r2SCAN predicts that Na₂PbSnCl₆ in R3, #146 has an atomic volume of 28.7 A^3/atom.
HISS+SOC gives Li₂ZrCl₆ in R3̄, #148 a calculated smallest direct gap of 5.737 eV.
PBEsol predicts that AlVO₄ in Cmcm, #63 has an atomic volume of 10.8 A^3/atom.
WC predicts that Al₅As₃Sb₂ in Imm2, #44 has a hole conductivity effective mass (directional harmonic mean) of 0.306 m_0.
optPBE-vdW predicts that SrCa2Ga in P4mm has an atomic volume of 35.5 A^3/atom.
PBEsol gives Rb2PdOSe in Imm2 a formation enthalpy of -0.88 eV per atom.
BEEF-vdW predicts that ZrPt₄Sn in F4̄3m, #216 has a νH of 0.360, a polycrystalline longitudinal elastic wave velocity vl of 3.995 km/s, a vt (polycrystal) of 1.869 km/s and a ΘD (elastic) of 238.0 K.
PBEsol predicts that Sc₃AuIn₂Al₃ in P6̄2m, #189 has a K0 of 92 GPa.
EAM (force field) predicts that D022 TaAl₃ in I4/mmm, #139 (under biaxial strain of -1.5% in the (100) plane) has an atomic volume of 17.0 A^3/atom. In experiments on unstrained TaAl3 (I4/mmm), the volume is 15.75 Å³/atom (293 K, diffraction).
PBEsol on HSE06 bands + SOC gives wurtzite CdS in P6₃mc, #186 (at 1.5 GPa) an orientation-averaged electron mobility at 300 K of 398.6 cm²/Vs, an electron mobility in the ab plane at 300 K of 407.6 cm²/Vs, a μe,∥c (300 K) of 380.8 cm²/Vs, a p-type carrier mobility at 300 K (orientational average) of 26.36 cm²/Vs, a mobility of holes parallel to the basal plane at T = 300 K of 29.14 cm²/Vs and a μh along c at 300 K of 20.81 cm²/Vs. In the lab, CdS (P63mc) at ambient pressure shows an electron mobility of 0.035 m²/(V s), an electron mobility of 265 cm²/(V s) (in the basal plane, 295 K, drift mobility, time of flight), an electron mobility of 0.034 m²/(V s) (300 K, intrinsic), a hole mobility of 15 cm²/(V s) (in the basal plane, 295 K, drift mobility, time of flight) and a hole mobility of 0.005 m²/(V s) (300 K, pure). In the lab, CdS (wurtzite, P63mc) at ambient pressure shows a hole mobility of 50 cm²/(V s) (300 K).
PBEsol gives VPdGe in P-62m (remark: not the ground state) a formation enthalpy of -0.32 eV per atom.
PBEsol predicts that Li₂SrCaBi₂ in P3̄m1, #164 (remark: without LO-TO splitting) has an ω_max(Γ) of 364 cm-1.
LDA predicts that TiCr₅Se₆ in P3̄1m, #162 (remark: doubtful) has a DOS near EF (about ±0.4 eV) of 0.868 states/eV per atom, a spin polarization ratio near the Fermi energy of 8.11 % and a maximum spin magnetic moment on a single atom of 3.039 μB.
r2SCAN gives CuGaW₂O₆ in R3, #146 ((0001) biaxial strain, ε∥ = +1.6%, ε⊥ = 0) a DOS near EF (about ±0.2 eV) of 0.540 states/eV per atom, a strain energy per atom of 7.215 meV atom⁻¹ and an average in-plane stress (tensile positive) of 6.533 GPa.
PBEsol predicts that KTiF₅ in Immm, #71 has a calculated smallest direct gap of 4.188 eV.
LDA predicts that KLu2NbO6 in C2/m (remark: doubtful) has a me* of 2.66 m_0.
r2SCAN predicts that CuYTe₂ in I4̄2d, #122 (remark: without LO-TO splitting) has an ω_max(Γ) of 181 cm-1.
r2SCAN predicts that Rb₂CaCl₂I₂ in I4/mmm, #139 (at 1.5 GPa) has a change in cell volume of -7.131 %.
PBEsol predicts that rutile-type IrO₂ has a DOS near EF (about ±0.2 eV) of 0.475 states/eV per atom, a ħω_p (directional average) of 3.936 eV, an unscreened plasma energy in the basal plane of 4.240 eV, a ħω_p,c of 3.244 eV, a ρ0λ averaged over transport directions of 11.97 10⁻¹⁶ Ω m² and a product of resistivity and electron mean free path in the ab plane of 10.73 10⁻¹⁶ Ω m².
HSE06 predicts that HfS₂ in Fd3̄m, #227 has a calculated smallest direct gap of 1.420 eV.
HSE06 gives K₃LaTb₂S₆ in C2/m, #12 a calculated energy gap of 3.23 eV.
r2SCAN predicts that Mg2ScCu in F-43m has an intrinsic resistivity at 300 K of 20.9 uOhm cm.
HSE06 gives Hf6Nb2VIn3 in Cmmm (remark: doubtful) a formation enthalpy of -0.22 eV per atom.
MACE-MPA-0+D3(BJ) (machine-learned potential) predicts that Sb₂Se₂Te in R3̄m, #166 (sheared by +4.5% between the [112̄0] and [0001] axes) has a strain energy per atom of 4.354 meV atom⁻¹ and a shear component of the stress tensor of 1.079 GPa.